Simulation summary

Ta₂HfC₃, thin film exposing the (001) face, ≈10-Å-thick layer, film plane {110} in the underlying cubic frame, outermost Ta exchanged for W by PBE => calculated bandgap energy 0.00 eV
orthorhombic ZrTi₂HfO₈ (space group Amm2) by PBEsol => cell volume per atom 10.3 Å³/atom
monoclinic NiFeI₄ (space group P2₁/m) by r²SCAN => net spin moment 1.00 μB/atom
MgO, thin film exposing the (110) face, roughly 12 Å in thickness, outermost Mg sites occupied by Cu by PBEsol => work function 5.99 eV
anatase IrO2 (space group I41/amd), neutral N interstitial, 30-atom cell, O-rich by MACE-MPA-0 (machine-learned potential) => formation energy 1.91 eV
trigonal Mo₄S₂AsTe₅ (space group P3m1), far configuration by rVV10 (remark: doubtful: the cell isn't fully relaxed) => net magnetic moment of the simulation cell (spin only) 0.637 μB, largest on-site spin moment 0.088 μB, defect–defect interaction energy (negative if attractive) 0.313 eV
Sn2STe (space group R-3m), (11-20) surface, 8.5 Å film by HSE06 => calculated bandgap energy 1.08 eV
orthorhombic NbTiO₄ (space group Cmmm), (010)-oriented surface, 13.5-Å-thick slab by PBEsol => average DOS within approximately ±0.2 eV of the Fermi level 0.558 states/eV per atom
1T-TiSe₂, 2D slab, 1-layer slab by LDA (VWN)+SOC => average DOS within approximately ±0.2 eV of the Fermi level 0.325 states/eV per atom
CuCl, (110) film, about 9 Å thick, with I for the outermost Cl by HSE06 => calculated bandgap energy 2.02 eV
tetragonal CuNi (space group P4/nmm), (110)-oriented surface, 7.0-Å-thick slab by PBEsol => work function 4.84 eV
monoclinic MoP₂ (space group C2/m) by LDA (remark: doubtful: it includes the strain energy of another functional's geometry) => ΔEf -0.62 eV/atom
tetragonal ZnPtY (space group I4mm), (110)-oriented surface, 12.4-Å-thick slab by revPBE => average DOS within approximately ±0.2 eV of the Fermi level 0.455 states/eV per atom
ScBi3O4S2 (space group Amm2) by MACE-MPA-0 (machine-learned potential) => ΔEf -1.53 eV/atom
Cu3Ti-type SnCu₃, (100)-oriented surface, 6.4-Å-thick slab by LDA => average DOS within approximately ±0.2 eV of the Fermi level 0.369 states/eV per atom
black As, 2D slab, 5 monolayers by r2SCAN+rVV10 => EA 4.27 eV
orthorhombic ZnGeO₃ (space group Ibam) by rigid-ion Morse (force field) => cell volume per atom 13.9 Å³/atom
monoclinic PtSnTe₄ (space group C2/m), (100)-oriented surface, 21.9-Å-thick slab by PBEsol => average DOS within approximately ±0.2 eV of the Fermi level 0.409 states/eV per atom
tetragonal NiTiSi₄ (space group P4/mmm), cobalt incorporated on the nickel sublattice (Co_Ni), 1 out of 4 by r²SCAN => average DOS within approximately ±0.4 eV of the Fermi level 0.321 states/eV per atom
tetragonal Zn₄MgO₅ (space group I4̄), (100)-oriented surface, 14.4-Å-thick slab by PBE => calculated minimum direct band gap 1.287 eV; vs measured: Zn0.8Mg0.2O (alloy, Fm-3m): smallest direct gap 4.73 eV (film, abstract says band gap)
monoclinic AlCu₃ (space group P2₁/m), neutral copper vacancy defect (Vac_Cu) (next to 5 Al and 7 Cu), Cu-rich limit, 32-atom supercell by r²SCAN (remark: doubtful: it includes the strain energy of another functional's geometry) => formation energy 0.94 eV
orthorhombic AlInAsP (space group Pmm2), neutral phosphorus vacancy defect (Vac_P), 32-atom supercell by PBEsol (remark: doubtful) => net magnetic moment of the simulation cell (spin only) 0.481 μB, largest on-site spin moment 0.042 μB
monoclinic AgAsO₂ (space group C2), (001)-oriented surface, 12.6-Å-thick slab by PBEsol => EA 2.95 eV
orthorhombic Ti₂ZrO (space group Cmmm) by PBE => a-axis length 4.931 Å, unit cell dimension b 8.116 Å, c-axis length 6.068 Å; vs measured: a = 4.838, b = 8.147, c = 6.107 Å (diffraction, on the paper's own axes)